Computed values

GaMgAgTe₃ [I-42d, no. 122] was studied in hybrid DFT (HSE06), where its calculated minimum direct energy gap equals 1.72 eV.
Within hybrid DFT (HSE06), CdInAsS [R3m] is found to have a calculated minimum direct energy gap of 0.86 eV and a calculated electronic band gap Eg with SOC included of 0.74 eV.
Within hybrid DFT (HSE06), SrMg2N2 [P-3m1] is found to have a calculated minimum direct energy gap of 2.91 eV.
Measurements on Mg2SnO4 (Fd-3m) find a density of 4.74 g/cm³. Mg₂SnO₄ (magnesium orthostannate) [Pbam, no. 55] was studied in hybrid DFT (HSE06), where its calculated minimum direct energy gap equals 4.80 eV, its ρ_calc equals 4.96 g/cm³ and its formation energy with respect to competing phases equals 48 meV atom⁻¹.
Within hybrid DFT (HSE06), Sr5Ge2N6 [C2/c] is found to have a calculated minimum direct energy gap of 2.66 eV, a calculated electronic band gap Eg with SOC included of 2.54 eV, a ρ_calc of 4.90 g/cm³ and a formation energy with respect to competing phases of -33 meV atom⁻¹.
Within hybrid DFT (HSE06), Sn₂Li₂Se₃ [C2/m, no. 12] is found to have a calculated minimum direct energy gap of 0.97 eV and a calculated electronic band gap Eg with SOC included of 0.41 eV.
Within hybrid DFT (HSE06), layered perovskite NiRb₂F₄ is found to have a calculated minimum direct energy gap of 6.30 eV.
Measurements on CdSnAs2 (I-42d) find a band gap of 0.22 eV (polycrystal, 98% dense, thermal activation of high-temperature resistivity) and a density of 5.72 g/cm³ (chalcopyrite). chalcopyrite cadmium tin diarsenide was studied in r2SCANh, where its calculated minimum direct energy gap equals 0.36 eV, its ρ_calc equals 5.62 g/cm³ and its formation energy with respect to competing phases equals -66 meV atom⁻¹.
ZnCaF₄ [I4₁/a, no. 88] was studied in hybrid DFT (HSE06), where its calculated minimum direct energy gap equals 7.84 eV.
Within DFT (r2SCAN), Sc4C3 [I-43d] (no spin) is found to have a calculated minimum direct energy gap of 0.58 eV.
Within hybrid DFT (HSE06), HoTlTe₄ [P4/nbm, no. 125] (remark: 4f levels left out) is found to have a calculated minimum direct energy gap of 1.59 eV and a calculated electronic band gap Eg with SOC included of 0.41 eV.
AuLa₄LiO₈ [Cmmm, no. 65] was studied in hybrid DFT (HSE06), where its calculated minimum direct energy gap equals 3.37 eV.
Within hybrid DFT (HSE06), HgAg₂SiSeS₃ [Cm, no. 8] is found to have a calculated minimum direct energy gap of 1.54 eV, a ρ_calc of 5.50 g/cm³ and a formation energy with respect to competing phases of 26 meV atom⁻¹.
Within r2SCANh, BiScO4 [P2/c] is found to have a calculated minimum direct energy gap of 2.55 eV, a calculated electronic band gap Eg with SOC included of 2.55 eV, a ρ_calc of 7.05 g/cm³ and a formation energy with respect to competing phases of 28 meV atom⁻¹.
Within hybrid DFT (HSE06), GaO (gallium(II) oxide) [Imm2, no. 44] is found to have a calculated minimum direct energy gap of 2.69 eV, a calculated electronic band gap Eg with SOC included of 2.67 eV, a ρ_calc of 4.60 g/cm³ and a formation energy with respect to competing phases of 26 meV atom⁻¹.
Within HSE06+D3, CdIn2GeSb4 [I-42m] is found to have a calculated minimum direct energy gap of 0.46 eV, a calculated electronic band gap Eg with SOC included of 0.24 eV, a ρ_calc of 5.91 g/cm³ and a formation energy with respect to competing phases of 49 meV atom⁻¹.
Within r2SCANh, Zn₈SbO₁₄B₂H₃ [P1, no. 1] (spin-paired calculation) is found to have a calculated minimum direct energy gap of 4.31 eV and a ρ_calc of 4.34 g/cm³.
Rb2Sn3O7 [Pnma] was studied in hybrid DFT (HSE06), where its calculated minimum direct energy gap equals 3.51 eV.
Within hybrid DFT (HSE06), PbMgCdO4 [Imma] is found to have a calculated minimum direct energy gap of 2.03 eV.
In experiments on GaSb (F-43m), the band gap is 0.67 eV (298 K), the band gap is 0.72 eV (cubic, 300 K) and the density is 5.614 g/cm³ (zincblende). zinc blende gallium(III) antimonide [F-43m, no. 216] was studied in HSE06+D3, where its calculated minimum direct energy gap equals 1.11 eV, its calculated electronic band gap Eg with SOC included equals 0.86 eV, its ρ_calc equals 5.75 g/cm³ and its formation energy with respect to competing phases equals -186 meV atom⁻¹.
monoclinic aluminum orthoniobate was studied in hybrid DFT (HSE06), where its calculated minimum direct energy gap equals 5.36 eV.
Within hybrid DFT (HSE06), SrGeTeO₆ [P312, no. 149] is found to have a calculated minimum direct energy gap of 5.43 eV, a calculated electronic band gap Eg with SOC included of 5.25 eV, a ρ_calc of 5.25 g/cm³ and a formation energy with respect to competing phases of -64 meV atom⁻¹.
pyrite platinum dinitride was studied in hybrid DFT (HSE06), where its calculated minimum direct energy gap equals 2.74 eV and its calculated electronic band gap Eg with SOC included equals 2.44 eV.
AgMoO₆P [P2₁/c, no. 14] was studied in hybrid DFT (HSE06), where its calculated minimum direct energy gap equals 3.36 eV.